crystal, symmetry, system, experiment, theory, remark, electron-phonon resistivity at 300 K [micro-ohm cm]
AlSc3O, Pmmm, -, -, r2SCAN, -, 30
VMo, Fd-3m, -, -, PBEsol, -, 6
V6CO2, P-31m, -, -, r2SCAN, -, 72
RuRh2Pt, I4/mmm, -, -, PBEsol, -, 8
VTa2NbC2, Pm, -, -, r2SCAN, -, 22
Ga2NbZr3C2, P3m1, -, -, PBEsol, -, 41
AlB2-type hafnium diboride, -, -, resistivity 9.09 μΩ cm, PBEsol, -, 5
AgTi6Te2, P-62m, -, -, r2SCAN, -, 68
Mo3W5, C2, -, -, r2SCAN, -, 6
ZrTiNSe, R3m, -, -, PBEsol, -, 30
ordered W0.25Mo0.75, P4/nmm, -, -, r2SCAN, -, 6
RhCaGe3, I4mm, -, -, PBEsol, -, 29
InTi3, I4/mmm, -, -, PBEsol, -, 39
Cu4IrTa, F-43m, -, -, r2SCAN, doubtful, 30
Al2NiCu2Zr3Mg, Amm2, -, -, r2SCAN, -, 68
rutile-type ruthenium dioxide, -, "+3% biaxial strain in the (110) plane, other dimensions held", unstrained RuO2 (P42/mnm): resistivity 40 μΩ cm (298 K), PBEsol, -, 41
Pt2ZrMgSr, I-4m2, -, -, r2SCAN, -, 49
Zn6NbTi, P4/mmm, -, -, r2SCAN, -, 24
Al3MgBa, I-4m2, on the lattice of BaMgGa3, -, PBEsol, -, 19
Ru (ruthenium), R-3m, -, "Ru (P63/mmc): resistivity 7.8 μΩ cm (295 K, as compiled by Gall)", PBEsol, -, 10
Mo4MgGeC2, P-6m2, -, -, PBEsol, -, 32
TiN (titanium nitride), R3m, -, "TiN (face-centred cubic, Fm-3m): resistivity 25 μΩ cm (298 K)", PBEsol, doubtful, 37
ZrScP, P4/nmm, on the lattice of ScTiP, -, r2SCAN, -, 37
RhPt3, P6_3/mmc, -, -, PBEsol, -, 23